| Crystal | Symmetry | experimental value | Functional | G [GPa] | Young's modulus [GPa] | Poisson's ratio | Density [g cm⁻³] | Modulus of hydrostatic compression [GPa] | A^U |
|---|---|---|---|---|---|---|---|---|---|
| C$_{17}$H$_{17}$FO$_{2}$ | No. 2 | - | r2SCAN+rVV10 | 7.3 | 18.6 | 0.27 | 1.41 | 12.3 | 1.1 |
| Sr$_{4}$Cu$_{3}$Ga | No. 25 | - | r²SCAN | 11.9 | 31.4 | 0.32 | 4.37 | 28.0 | 1.5 |
| Y2RhPtIn4 | Amm2 | - | r²SCAN | 36.9 | 98.4 | 0.33 | 8.88 | 97.5 | 1.5 |
| Au$_{2}$HfAl | No. 194 | - | r²SCAN | 53.8 | 145 | 0.35 | 13.7 | 156 | 0.07 |
| Ca$_{2}$MgAgN | No. 123 | - | r²SCAN | 32.9 | 83.5 | 0.27 | 3.68 | 59.4 | 0.16 |
| CrNbSe$_{4}$S | No. 11 | - | r2SCAN+rVV10 | 24.0 | 60.6 | 0.26 | 5.57 | 37.4 | 1.8 |
| TaMoCo$_{6}$ | No. 187 | - | r²SCAN | 110 | 284 | 0.28 | 11.1 | 220 | 0.18 |
| CaVF$_{5}$ | No. 14 | - | r2SCAN+U | 29.2 | 74.8 | 0.28 | 3.12 | 54.7 | 2.7 |
| BaCrF$_{7}$ | No. 14 | - | r2SCAN+U | 13.5 | 36.0 | 0.33 | 4.19 | 34.9 | 0.30 |
| BaLaAu | I4mm | - | r²SCAN | 12.6 | 33.2 | 0.32 | 7.06 | 30.1 | 0.42 |
| gamma-cesium lead trichloride | - | density 4.24 g/cm³ (orthorhombic, 298 K), bulk modulus 19 GPa (orthorhombic perovskite, 300 K, high-pressure synchrotron powder XRD); CsPbCl3 (cubic perovskite, Pm-3m): shear modulus 5.67 GPa (323 K, Hill average of single-crystal constants, pulse ultrasonic elastic constants), Poisson's ratio 0.373 (single crystal, 323 K, isotropic Hill average from single-crystal elastic constants, ultrasonic pulse) | r2SCAN+rVV10 | 7.6 | 20.7 | 0.35 | 4.29 | 22.8 | 2.2 |
| Y$_{2}$MoCrC$_{3}$ | No. 8 | - | r²SCAN | 75.5 | 194 | 0.29 | 6.02 | 149 | 0.43 |
| Zr$_{2}$BiP | No. 194 | - | r²SCAN | 67.1 | 168 | 0.25 | 7.97 | 112 | 0.59 |
| Pt$_{2}$TiGa | No. 59 | - | r²SCAN | 34.5 | 98.2 | 0.42 | 14 | 207 | 17 |
| Sr$_{3}$LaIn$_{4}$ | No. 123 | - | r²SCAN | 19.8 | 49.8 | 0.26 | 5.45 | 34.6 | 2.4 |
| RuZn$_{2}$Ga | No. 11 | - | r²SCAN | 54.9 | 146 | 0.33 | 9.06 | 141 | 2.8 |
| Mg4Zn2Ga5 | P2/m | - | r²SCAN | 23.0 | 61.0 | 0.33 | 4.90 | 58.9 | 0.28 |
| Fe$_{5}$Co$_{2}$ | No. 12 | - | r²SCAN | 98.9 | 253 | 0.28 | 8.21 | 191 | 0.58 |
| MgCu$_{7}$ | No. 225 | - | r²SCAN | 46.6 | 125 | 0.34 | 8.03 | 135 | 2.7 |
| PbCl2-type calcium fluoride | - | bulk modulus 74 GPa (α-PbCl2 type, high-pressure phase, extrapolated to zero pressure); CaF2 (CaF2 type, Fm-3m): density 3.18 g/cm³; CaF2 (Fm-3m): Young's modulus 110 GPa; CaF2 (fluorite, Fm-3m): shear modulus 44.4 GPa, Poisson's ratio 0.283 (298 K, Hill average of single-crystal constants, pulse ultrasonic) | r²SCAN | 36.2 | 95.2 | 0.31 | 3.52 | 84.8 | 0.97 |
| Ti$_{2}$Si | No. 140 | - | r²SCAN | 109 | 263 | 0.21 | 4.44 | 149 | 0.21 |
| Ca2Zn6Si3 | P-62m | - | r²SCAN | 49.0 | 120 | 0.23 | 4.68 | 72.7 | 0.28 |
| Mg$_{2}$MnB$_{6}$ | No. 55 | - | r²SCAN | 160 | 369 | 0.15 | 3.47 | 174 | 0.46 |
| HfPdAg | No. 63 | - | r²SCAN | 58.8 | 156 | 0.33 | 12.4 | 154 | 1.5 |
| Ca$_{2}$Ir$_{2}$ZnSn$_{3}$ | No. 8 | - | r²SCAN | 38.0 | 97.6 | 0.29 | 8.53 | 73.0 | 0.94 |
| orthorhombic Sr₂AgN | Cmcm | - | r²SCAN | 24.4 | 61.8 | 0.26 | 5.10 | 43.5 | 0.09 |
| monoclinic Y₆AuTe₃Se₂ | C2/m | - | r2SCAN+rVV10 | 39.7 | 99.3 | 0.25 | 6.53 | 66.0 | 1.1 |
| Ti$_{3}$Ni$_{5}$P$_{4}$ | No. 6 | - | r²SCAN | 87.8 | 230 | 0.31 | 6.47 | 199 | 0.11 |
| C$_{6}$H$_{11}$NO | No. 15 | - | r2SCAN+rVV10 | 3.4 | 9.2 | 0.37 | 1.23 | 11.3 | 2.1 |
| RbVF$_{4}$ | No. 65 | - | r2SCAN+U | 12.7 | 35.4 | 0.39 | 3.61 | 52.8 | 24 |
| K$_{2}$MgGeSe$_{4}$ | No. 121 | - | r2SCAN+rVV10 | 16.7 | 41.6 | 0.25 | 3.86 | 26.9 | 0.53 |
| CaLaPt$_{4}$Sn$_{2}$ | No. 187 | - | r²SCAN | 38.4 | 102 | 0.32 | 11.7 | 89.4 | 0.31 |